We ran PBE on BaSrHf2O6 (space group Fm-3m) (remark: without LO-TO splitting) and found that its ω_max(Γ) is 819 1/cm.
When TaLuO4 (space group P-4m2) (pressurized to 5 GPa) is calculated with PBE (remark: without LO-TO splitting), the ω_max(Γ) is 662 1/cm.
When hcp Cu (space group P6_3/mmc) is calculated with PBE (remark: without LO-TO splitting), the ω_max(Γ) is 242 1/cm.
We ran PBE+D3(BJ) on WS2 (space group P6_3/mmc) (-1.5% isotropic strain within the (0001) plane) (remark: without LO-TO splitting) and found that its ω_max(Γ) is 445 1/cm. Measurements on unstrained WS2 (P63/mmc) find a highest zone-centre phonon of 438.3 cm⁻¹ (powder, 300 K, infrared reflectance).
When LiAsO2 (space group R-3m) is calculated with PBE (remark: without LO-TO splitting), the ω_max(Γ) is 457 1/cm.
We ran PBE on a 2D sheet of Sb2Se2Te (in-plane strain: +3%, biaxial) (remark: without LO-TO splitting) and found that its ω_max(Γ) is 176 1/cm.
When ZnIn2S4 (space group P63mc) is calculated with r2SCAN+rVV10 (remark: without LO-TO splitting), the ω_max(Γ) is 385 1/cm.
When WO3 (space group P4/nmm) (+0.8% isotropic strain within the (001) plane) is calculated with LDA (remark: without LO-TO splitting), the ω_max(Γ) is 1031 1/cm.
When Na4PtPd (space group R-3m) is calculated with PET-OMat-S (machine-learned potential) (remark: without LO-TO splitting), the ω_max(Γ) is 171 1/cm.
When In2PN (space group P-4m2) is calculated with MACE-MPA-0 (machine-learned potential) (remark: without LO-TO splitting), the ω_max(Γ) is 403 1/cm.
When CsCl-type AlRu (uniaxially strained by -3% along [001]) is calculated with PET-OMAD-S (machine-learned potential) (remark: without LO-TO splitting), the ω_max(Γ) is 326 1/cm.
We ran PBEsol on InCdAlO4 (space group R3m) (pressurized to 7.5 GPa) (remark: without LO-TO splitting) and found that its ω_max(Γ) is 710 1/cm.
When PbLi2NSb (space group P4/mmm) is calculated with PBE (remark: without LO-TO splitting), the ω_max(Γ) is 347 1/cm.
When hcp Li is calculated with PBE (remark: without LO-TO splitting), the ω_max(Γ) is 318 1/cm.
When HfGe (space group Fm-3m) is calculated with PBEsol (remark: without LO-TO splitting), the ω_max(Γ) is 228 1/cm.
We ran PBE on a 2D sheet of Sb2SSeTe (in-plane strain: +4.5%, biaxial) (remark: without LO-TO splitting) and found that its ω_max(Γ) is 202 1/cm.
When Cu3Au-type Cu3Pt is calculated with CHGNet 0.3.0 (machine-learned potential) (remark: without LO-TO splitting), the ω_max(Γ) is 182 1/cm.
We ran PBEsol on KBr (space group F-43m) (remark: without LO-TO splitting) and found that its ω_max(Γ) is 122 1/cm. Experiment gives KBr (Fm-3m) a highest zone-centre phonon of 115 cm⁻¹ (film, far-infrared transmission).
When Sc5GaN6 (space group P2/m) is calculated with PET-MAD-S 1.6 (machine-learned potential) (remark: without LO-TO splitting), the ω_max(Γ) is 680 1/cm.
We ran PET-MAD-S 1.6 (machine-learned potential) on AlInPSb (space group P3m1) (remark: without LO-TO splitting) and found that its ω_max(Γ) is 401 1/cm.
We ran r²SCAN on InC (space group P6_3mc) (remark: without LO-TO splitting) and found that its ω_max(Γ) is 567 1/cm.
We ran PET-MAD-S 1.6 (machine-learned potential) on a 2D sheet of Bi2SnTe4 (remark: without LO-TO splitting) and found that its ω_max(Γ) is 143 1/cm.
When Cu3Ni3Sb2 (space group P-4m2) is calculated with MACE-MPA-0 (machine-learned potential) (remark: without LO-TO splitting), the ω_max(Γ) is 195 1/cm.
When TiSiC2 (space group P3m1) (biaxially strained by +1.6% in the (11-20) plane, cell otherwise fixed) is calculated with PBEsol (remark: without LO-TO splitting), the ω_max(Γ) is 698 1/cm.
We ran PBE on Pb3HfTi2O9 (space group P4/mmm) (remark: without LO-TO splitting) and found that its ω_max(Γ) is 711 1/cm.
When Ru2AsSi (space group Fm-3m) is calculated with PBE (remark: without LO-TO splitting), the ω_max(Γ) is 256 1/cm.
We ran PET-OMat-S (machine-learned potential) on YTiS3 (space group Pm-3m) (remark: without LO-TO splitting) and found that its ω_max(Γ) is 445 1/cm.
When Ag2Sc (space group I4/mmm) (uniaxially strained by +1% along [110]) is calculated with PBE (remark: without LO-TO splitting), the ω_max(Γ) is 203 1/cm.
We ran SevenNet-0 (machine-learned potential) on NiPdCoFe (space group Pmmm) (remark: without LO-TO splitting) and found that its ω_max(Γ) is 224 1/cm.
We ran MACE-MPA-0 (machine-learned potential) on Cu7LiO4 (space group C2/m) (remark: without LO-TO splitting) and found that its ω_max(Γ) is 723 1/cm.
We ran r²SCAN on AlIn3 (space group Pm-3m) (remark: without LO-TO splitting) and found that its ω_max(Γ) is 136 1/cm.
We ran PET-MAD-S 1.6 (machine-learned potential) on InScN2 (space group R-3m) (remark: without LO-TO splitting) and found that its ω_max(Γ) is 608 1/cm.